- Sc2ZrAuCu2Al3 [Amm2]: DFT (PBEsol) room-temperature resistivity 64.2 μΩ-cm
- tetragonal BaPd₂Au₄ [#139]: DFT (PBEsol) room-temperature resistivity 16.5 μΩ-cm
- InSiO3 [P-31m]: hybrid DFT (HSE06) theoretical electronic band gap 3.31 eV
- BaTaNbF6 [P312]: DFT (PBEsol) bulk modulus 96 GPa
- In5P2As3 [Cm]: TASK theoretical electronic band gap 0.98 eV [experiment: In5P2As3 (alloy, F-43m): band gap 0.79 eV (film, 77 K, photoluminescence)]
- CsMg2GaSe4 [I-42m]: hybrid DFT (HSE06) theoretical electronic band gap 2.21 eV
- tetragonal NbCoNiSi₂ [#119]: hybrid DFT (HSE06) theoretical electronic band gap 0.00 eV
- LiBiTi2O6 [P4mm]: CAM-B3LYP+SOC theoretical electronic band gap 6.65 eV
- trigonal In₃Ga₃Sb₄As₂ [#156]: PET-MAD-S 1.6+D3(BJ) (machine-learned potential) bulk modulus 51 GPa
- tetragonal Cd₃WN₄ [#121]: PBEsol on HSE06 bands + SOC isotropically averaged electron mobility μe at room temperature 55.19 cm² V⁻¹ s⁻¹, 300 K electron mobility parallel to the basal plane 56.17 cm² V⁻¹ s⁻¹, μe,∥c (300 K) 53.22 cm² V⁻¹ s⁻¹
- cubic inverse perovskite Ca₃GeO, at a pressure of 2 GPa: SOGGA11 (remark: doubtful) minimum optical phonon frequency ω_min at the Γ point (imaginary modes negative) 113.7 cm⁻¹
- tetragonal YCuOSe [#129], at a pressure of 10 GPa: DFT (r2SCAN) (remark: without LO-TO splitting) highest optical phonon frequency at Γ 569 cm⁻¹
- monoclinic CuCdInS₃ [#8]: DFT (r2SCAN) (remark: doubtful: the gap is so narrow that the bands may be inverted) electron effective mass 0.08 m_0
- trigonal CsCdTlCl₆ [#149], under biaxial strain of +1.5% in the (0001) plane: DFT (PBEsol) strain energy 1.456 meV atom⁻¹, ⟨σ∥⟩ (tension positive) 0.460 GPa
- monoclinic RbK₂InCl₄ [#10], under biaxial strain of -1.5% in the (001) plane: DFT (r2SCAN) strain energy 0.968 meV atom⁻¹, ⟨σ∥⟩ (tension positive) -0.324 GPa
- trigonal CsKPH [#156]: DFT (r2SCAN) volume per atom 31.7 Å³/atom
- orthorhombic B₅As₂Sb₃ [#44]: PET-OMat-S (machine-learned potential) minimum optical phonon frequency ω_min at the Γ point (imaginary modes negative) 103.4 cm⁻¹
- rhombohedral Hf₂GaGe₃ [#166]: PET-OMAD-S (machine-learned potential) volume per atom 17.5 Å³/atom
- trigonal NbMo₃Se₇Te [#156], at a pressure of 4.5 GPa: r²SCAN+D3(BJ) density of electronic states g(E) within roughly 0.4 eV on either side of the Fermi level 0.238 states/eV per atom
- tetragonal InAl₂P₂Bi [#119], in the unit cell of InAl₂P₂Sb: DFT (r2SCAN) nearest-neighbor distance averaged over all atoms 2.471 Å, mean bond length between the Bi site and its 4 nearest neighbours 2.653 Å
- YHfPt4Al2 [P-6m2]: DFT (PBEsol) density of electronic states g(E) within roughly 0.2 eV on either side of the Fermi level 0.550 states/eV per atom, modulus of rigidity (Hill average) 58.38 GPa, E_VRH 156.6 GPa, single-crystal elastic constant C11 253.2 GPa, single-crystal elastic constant C12 149.4 GPa, single-crystal elastic constant C13 109.8 GPa
- Zr2RuIn [P4/mmm]: DFT (PBEsol) bulk modulus 127 GPa
- tetragonal KNaZn₂Bi₂ [#99]: DFT (r2SCAN) E_form -0.30 eV/atom
- rhombohedral NaTlI₂ [#160]: DFT (r2SCAN) D_calc 5.071 g/cm^3, nearest-neighbor distance averaged over all atoms 3.371 Å, lattice parameter a 4.602 Å, cell length c 25.77 Å, mean bond length between the Na site and its 6 nearest neighbours 3.331 Å
- K3In2Br5 [I4/mmm], +2.25% shear strain between [110] and [001]: hybrid DFT (HSE06) theoretical electronic band gap 2.52 eV
- orthorhombic sodium tetrachloromercurate (Na₂HgCl₄) [#65]: DFT (r2SCAN) (remark: doubtful) hole eff. mass (directional harmonic avg.) 2.106 m_0
- CaFe2Al3 [P4/mmm]: DFT (r2SCAN) (remark: without LO-TO splitting) highest optical phonon frequency at Γ 364 cm⁻¹
- tetragonal ZrNb₂Si₂ [#127]: hybrid DFT (HSE06) single-crystal elastic constant C33 325.8 GPa, single-crystal elastic constant C44 133.0 GPa, Poisson's ratio (Hill) 0.219, polycrystalline longitudinal sound velocity 7.348 km/s, S-wave velocity of the polycrystalline material 4.405 km/s, ΘD (elastic) 570.2 K
- cubic ScCo₂In [#225]: DFT (r2SCAN) (remark: without LO-TO splitting) highest optical phonon frequency at Γ 266 cm⁻¹
- TiTaCu2 [P2/m]: DFT (r2SCAN) density of electronic states g(E) within roughly 0.2 eV on either side of the Fermi level 0.745 states/eV per atom, average band velocity magnitude at EF 4.139 10⁵ m/s
- orthorhombic Sc₂InAlN₄ [#65]: DFT (r2SCAN) hole eff. mass (directional harmonic avg.) 0.348 m_0, modulus of rigidity (Hill average) 149.3 GPa, E_VRH 363.2 GPa, Poisson's ratio (Hill) 0.217, polycrystalline longitudinal sound velocity 8.718 km/s
- hexagonal W₃Mo₂C₅ [#187]: SevenNet-0 (machine-learned potential) single-crystal elastic constant C44 142.6 GPa, Poisson's ratio (Hill) 0.337, polycrystalline longitudinal sound velocity 6.679 km/s, S-wave velocity of the polycrystalline material 3.309 km/s, ΘD (elastic) 504.5 K